Computed values

| formula | symmetry | system | experiment | method | result |
|---|---|---|---|---|---|
| Al2 B2 N3 P1 | Cm | - | - | PBE | formation energy -0.76 eV/atom |
| wurtzite GaP | P6₃mc | - | GaP (F-43m): bulk modulus = 88 GPa (293 K) | GFN1-xTB (tight binding) | bulk modulus 69 GPa |
| Ge1 Ni2 Pt2 Si3 | Pm | ε_biax = -0.8% in the (001) plane | - | PET-OMat-S (machine-learned potential) | energy relative to the unstrained cell 1.423 meV/atom; mean in-plane stress, positive in tension -2.042 GPa |
| In3GaP4 | Pmmm | - | - | PBEsol | volume 19.9 Å³/atom |
| Ag5 Br4 F1 | I4/mmm | - | - | PBEsol | formation energy -0.44 eV/atom |
| Hg1 Mg1 Se2 | P3m1 | -0.75% uniaxial deformation along [11̄00] | - | HSE06@PBE | calculated band gap 1.10 eV |
| Ba2 O6 Sn1 Ti1 | Fm3̄m | - | - | rigid-ion Morse (force field) | bulk modulus 159 GPa |
| Fe3 Ni4 | C2/m | ε_biax = -1% in the (100) plane | - | WC | magnetic moment 1.50 μB/atom |
| Mg1 Tl3 | P6₃/mmc | -1.5% uniaxial deformation along [112̄0] | - | LDA | lattice constant c 5.359 Å; density 10.50 g/cm³; mean distance to the nearest neighbour 3.244 Å; shortest distance from Mg to its first shell of neighbours 3.252 Å; longest distance from Mg to its first shell of neighbours 3.323 Å; mean transverse strain 0.757 % |
| C1 N2 Ti1 W2 | P6̄m2 | - | - | PET-OMat-S (machine-learned potential) | volume 10.3 Å³/atom |
| fcc Co | - | - | saturation moment per atom = 1.75 μB (fcc) | PBEsol | magnetic moment 1.65 μB/atom |
| Au1 Ba2 O6 V1 | I4/mmm | - | - | PBE+U | calculated gap between filled and empty bands at the mesh's k-points, which can be wider than the band gap (0 if under 0.1 eV) 0.00 eV |
| Li1 Ni1 O7 P2 | C2 | - | - | r²SCAN+rVV10 | magnetic moment 0.09 μB/atom |
| Ni2In3 | P-3m1 | +1.5% biaxial strain in the (11-20) plane | - | WC | density of states within about 0.2 eV of the Fermi level 0.330 states/eV per atom |
| Al1 Ti1 | P6̄m2 | at 8 GPa | - | AM05 | lowest optical phonon at the zone centre (negative if imaginary) 195.3 cm⁻¹ |
| Ge1 Pb1 | I4̄m2 | - | - | PBE | formation energy 0.29 eV/atom |
| Mo3 N2 W1 | Imm2 | ε_biax = -0.8% in the (100) plane | - | PBE | volume 12.1 Å³/atom |
| C2 Si1 Ti1 | P3m1 | - | - | PBE | elastic constant C33 356.1 GPa; elastic constant C44 39.68 GPa; Poisson's ratio (Hill average) 0.315; longitudinal speed of sound in a polycrystal 8.959 km/s; transverse speed of sound in a polycrystal 4.655 km/s; elastic Debye temperature 680.8 K |
| Fe9CoPd2 | P4/mmm | - | - | PBEsol | density of states within about 0.4 eV of the Fermi level 0.863 states/eV per atom; spin polarisation near the Fermi level -42.57 %; largest spin moment on one atom 2.806 μB |
| Al1 As2 B3 N2 | Pmm2 | - | - | rVV10 | lattice constant a 3.161 Å; lattice constant b 6.652 Å; lattice constant c 5.503 Å; density 3.405 g/cm³; mean distance to the nearest neighbour 1.639 Å |
| As1 Mn2 Na2 P1 | P4mm | - | - | MS2 | largest spin moment on one atom 3.742 μB |
| Ge3 Si5 | Cmm2 | at 6 GPa | - | GW (G₀W₀@PBE) | calculated smallest direct gap 0.709 eV |
| CsCl-type MnZn | - | - | a = 3.07 Å (diffraction) | PBE | lattice constant a 3.022 Å; density 7.237 g/cm³; mean distance to the nearest neighbour 2.617 Å; shortest distance from Zn to its first shell of neighbours 2.617 Å; longest distance from Zn to its first shell of neighbours 2.617 Å |
| Gd1 Na1 O2 | I4₁/amd | - | - | HSEsol | largest spin moment on one atom 6.853 μB |
| Co12 Eu2 P7 | P6̄ | - | - | PBE+U | largest spin moment on one atom 6.620 μB |
| Na3 Nb2 O9 Ta1 | P3̄m1 | at 10 GPa | - | PBE | calculated smallest direct gap 2.140 eV |
| Al1 As3 Ga2 | P3m1 | - | - | LDA | volume 22.2 Å³/atom |
| Pt1 Ti3 | Pm3̄n | +1.5% uniaxial deformation along [111] | unstrained Pt1 Ti3 (Pm-3n): volume = 15.91 Å³/atom (diffraction) | MEAM (force field) | volume 16.5 Å³/atom |
| normal spinel Zn2SnO4 | Fd-3m | - | - | MACE-MPA-0 (machine-learned potential) | volume 12.0 Å³/atom |
| rock salt MgSe | - | - | MgSe (zinc blende, F-43m): band gap = 4.05 eV (300 K) | GW (G₀W₀@PBE) | calculated smallest direct gap 3.684 eV |
| AlW3 | R-3m | - | - | MACE-MPA-0 (machine-learned potential) | formation energy 0.07 eV/atom |
| Pt5Ni3 | Cmm2 | -1% biaxial strain in the (100) plane | - | MACE-MPA-0 (machine-learned potential) | energy relative to the unstrained cell 3.014 meV/atom; mean in-plane stress, positive in tension -3.406 GPa |